* cubic elpasolite Cs2NaFeF6: GGA-PBE volume 17.6 Å³ per atom [expt.: volume 16.68 Å³/atom (diffraction)]
* Sr2CuO2I2 (space group I4/mmm): r2SCAN+rVV10 density 5.44 g/cm³, energy above competing phases -28 meV/atom, cohesive energy 4.38 eV/atom
* MnFeO2(OH)2 (space group Pmn21): r²SCAN volume 8.7 Å³ per atom
* CaGeF6 (space group R-3), without spin polarization: r²SCAN volume 14.3 Å³ per atom
* BPO4 (space group Cc): HSE06 energy of formation -2.41 eV per atom
* Bi2Ge2Sb2Te5 (space group R-3m): GGA-PBE volume 31.9 Å³ per atom
* LiTl2GaF6 (space group Fm-3m): HSE06 theoretical least direct gap 5.46 eV, theoretical band gap with spin-orbit coupling 5.26 eV, density 6.94 g/cm³, energy above competing phases 23 meV/atom
* K2AgVS4 (space group Fddd), without spin polarization: r2SCAN+rVV10 theoretical band gap 1.52 eV
* LiFe2F5 (space group Fddd): r2SCAN+U energy of formation -2.61 eV per atom
* Co3Mn3W2O12 (space group P1): r2SCAN+U (remark: the magnetic order is undecided) net moment 0.60 μB per atom
* RhTe6I3 (space group R-3c): r2SCAN+rVV10 energy of formation -0.24 eV per atom
* LiYTeSe (space group C2/m): HSE06 theoretical band gap 2.10 eV
* As2OI4 (space group P-1): HSE06 theoretical least direct gap 2.57 eV
* Rb2NbVCl6 (space group P-3m1): r2SCAN+U+rVV10 density 3.42 g/cm³, energy above competing phases 73 meV/atom
* BeAl2C2 (space group P-3m1): r²SCAN energy of formation 0.18 eV per atom
* LaPd2In (space group Fm-3m): r²SCAN net moment 0.00 μB per atom